Computed values

r²SCAN+rVV10 run on SnSi₇ [P-43m] finished: volume = 21.6 Å³ per atom
DFT-PBEsol run on VNi₄₇Ge₁₆ [I4/mmm] finished: volume = 11.0 Å³ per atom
r²SCAN+rVV10 run on Ge₄Se₃S [P-1] finished: volume = 23.0 Å³ per atom
DFT (r2SCAN) run on TcCo₂Al₄ [R-3m] finished: volume = 13.6 Å³ per atom
DFT (r2SCAN) run on CdIn₄Sb₄Se [R3m] finished: volume = 34.1 Å³ per atom
DFT (r2SCAN) run on Ag₇Cd [Fm-3m] finished: volume = 17.6 Å³ per atom
DFT (r2SCAN) run on CrRh₂Te₄ [C2/m] finished: volume = 23.4 Å³ per atom
r²SCAN+rVV10 run on Cs2CaF4 [I4/mmm] finished: volume = 20.9 Å³ per atom
DFT (r2SCAN) run on Sr₆GeO₈ [Fm-3m] finished: volume = 16.8 Å³ per atom
DFT (r2SCAN) run on Na₂ZnGeO₄ [Pc] finished: volume = 13.2 Å³ per atom [measured: volume 13.26 Å³/atom (diffraction)]
HSE06+D3 run on TlBrF [P4/mbm] finished: volume = 26.7 Å³ per atom
DFT (r2SCAN) run on Rb2Se2 [P-62m] finished: volume = 39.4 Å³ per atom
DFT (r2SCAN) run on MgRu₂O₆ [P4₂/mnm] finished: volume = 10.6 Å³ per atom
DFT-PBEsol run on Pr₂Ir₃Al [P6₃/mmc] finished: volume = 18.5 Å³ per atom
r²SCAN+rVV10 run on GdSiI [P-3m1] finished: volume = 27.8 Å³ per atom
DFT (r2SCAN) run on Pb5Cu2(CO3)(SO4)3(OH)6 [Pmn21] finished: volume = 12.6 Å³ per atom [measured: volume 12.39 Å³/atom (diffraction)]